First-principles data

[r2SCAN meta-GGA] cubic PdAsSe [P213]: formation energy from the elements = -0.39 eV atom⁻¹
[r2SCAN meta-GGA] Ti2WO6 [P21/c]: formation energy from the elements = -2.90 eV atom⁻¹
[HSE06 hybrid DFT] TbPS4 [I41/acd]: formation energy from the elements = -1.18 eV atom⁻¹
[r2SCAN meta-GGA] tetragonal Ti4SnO10 [P-421m]: formation energy from the elements = -3.01 eV atom⁻¹
[r2SCAN meta-GGA] orthorhombic In12V3ReO28 [Imm2]: formation energy from the elements = -1.95 eV atom⁻¹
[r2SCAN+rVV10] triclinic Ga11RuSe30 [P1]: formation energy from the elements = -0.42 eV atom⁻¹
[r2SCAN+rVV10] CdSn2Te [I-42d]: formation energy from the elements = 0.12 eV atom⁻¹
[r2SCAN meta-GGA] tetragonal CaRh2B2O [I4/mmm]: formation energy from the elements = -1.25 eV atom⁻¹
[r2SCAN meta-GGA] tetragonal Nb5Ge3: formation energy from the elements = -0.56 eV atom⁻¹
[r2SCAN+rVV10] orthorhombic SrPdBi2 [Immm]: formation energy from the elements = -0.64 eV atom⁻¹
[r2SCAN+rVV10] hexagonal AgScO2 [P63/mmc]: formation energy from the elements = -2.53 eV atom⁻¹
[r2SCAN+U] monoclinic CoMnAs2O6 [C2/c]: formation energy from the elements = -1.44 eV atom⁻¹
[r2SCAN meta-GGA] tetragonal Sr5Cd3 [I4/mcm]: formation energy from the elements = -0.26 eV atom⁻¹
[r2SCAN+U+rVV10] tetragonal PdV2O6 [P42/mnm]: formation energy from the elements = -1.85 eV atom⁻¹
[r2SCAN+rVV10] hexagonal Y5Sn3 [P63/mcm], nonmagnetic calculation: formation energy from the elements = -0.90 eV atom⁻¹ [experimental value: Y5Sn3 (P63/mcm): formation enthalpy -582.4 kJ/mol (calorimetry)]
[r2SCAN meta-GGA] triclinic Nb48C16As [P1], nonmagnetic calculation: formation energy from the elements = -0.33 eV atom⁻¹
[DFT (PBEsol)] Lu7Ni2Te2 [Imm2]: formation energy from the elements = -0.66 eV atom⁻¹
[r2SCAN meta-GGA] tetragonal TiCu3 [P4/nmm]: formation energy from the elements = -0.03 eV atom⁻¹
[r2SCAN meta-GGA] rhombohedral BiAl53N54 [R3]: formation energy from the elements = -1.56 eV atom⁻¹
[r2SCAN meta-GGA] tetragonal HfTi3Sb2 [I4mm]: formation energy from the elements = -0.55 eV atom⁻¹
[r2SCAN meta-GGA] tetragonal Mg2RhIn5 [P4/mmm]: formation energy from the elements = -0.16 eV atom⁻¹
[r2SCAN meta-GGA] triclinic Zr12Si4CO32 [P1], nonmagnetic calculation: formation energy from the elements = -3.34 eV atom⁻¹
[r2SCAN meta-GGA] rhombohedral Ti2ZnN [R-3m]: formation energy from the elements = -1.14 eV atom⁻¹
[r2SCAN+rVV10] scheelite-type scandium vanadate: formation energy from the elements = -3.17 eV atom⁻¹
[r2SCAN meta-GGA] rhombohedral NbV2C2 [R-3m]: formation energy from the elements = -0.57 eV atom⁻¹
[r2SCAN meta-GGA] tetragonal Hf2IrAl8 [P4/mmm]: formation energy from the elements = -0.55 eV atom⁻¹
[r2SCAN+rVV10] monoclinic Na2CeCu2Te4 [C2/m]: formation energy from the elements = -0.88 eV atom⁻¹
[HSE06 hybrid DFT] SrAg2GeS4 [I222]: formation energy from the elements = -0.85 eV atom⁻¹
[r2SCAN meta-GGA] cubic MnPd7 [Fm-3m]: formation energy from the elements = -0.20 eV atom⁻¹
[r2SCANh] Ba8Sr8Ti15GeO48 [Imm2]: formation energy from the elements = -3.38 eV atom⁻¹
[r2SCAN+U+rVV10] monoclinic MnMo7Br16Cl8 [Cm]: formation energy from the elements = -0.99 eV atom⁻¹
[r2SCAN meta-GGA] tetragonal LiCu3 [I4/mmm]: formation energy from the elements = -0.01 eV atom⁻¹